Crystal	Space group	System	Method	Remark	Highest-frequency Γ mode without LO–TO splitting [cm-1]	measured
BaPdNiGa	R3m	-	PBEsol	without LO-TO splitting	224	-
GeCrTe3	R-3	-	r²SCAN+rVV10	without LO-TO splitting	294	highest zone-centre phonon 297.4 cm⁻¹ (layered rhombohedral R-3, single crystal, 8 K, polarized Raman)
ordered Cd0.6Hg0.4Se	R3m	-	PBEsol	without LO-TO splitting	188	-
Zn2Mg4S4TeSe	Cm	+3% shear strain between [001] and [010]	HSE06	without LO-TO splitting	350	-
GaIn3Se2S2	R3m	at 3 GPa	HSE06+D3(BJ)	without LO-TO splitting	317	-
Ba2MgIn3	Cm	at 1.5 GPa	MACE-MPA-0 (machine-learned potential)	without LO-TO splitting	210	-
NaCaLaBr6	P3	-1.5% biaxial strain in the (11-20) plane	r2SCAN	without LO-TO splitting	153	-
BiLi2NaI6	R3	-1.5% biaxial strain in the (0001) plane	r2SCAN	without LO-TO splitting	210	-
A15 SnMo3	Pm-3n	-	r2SCAN	without LO-TO splitting	243	-
Zn2Cd2BeTe5	R3m	on the lattice of BeHg2Zn2Te5	r2SCAN	without LO-TO splitting	466	-
PtLa2Ba	R3m	on the lattice of BaLa2Co	MACE-MPA-0 (machine-learned potential)	without LO-TO splitting	114	-
MgHfPtZn	F-43m	-	PBEsol+SOC	without LO-TO splitting	273	-
InCoTi2	F-43m	-	LDA	without LO-TO splitting	264	-
Ru5NiFe2	I4/mmm	-	r2SCAN	without LO-TO splitting	248	-
GeSi6C	R3m	-	PET-OMat-S (machine-learned potential)	without LO-TO splitting	730	-
NbN	I41md	+1.2% biaxial strain in the (001) plane	PBEsol	without LO-TO splitting	580	-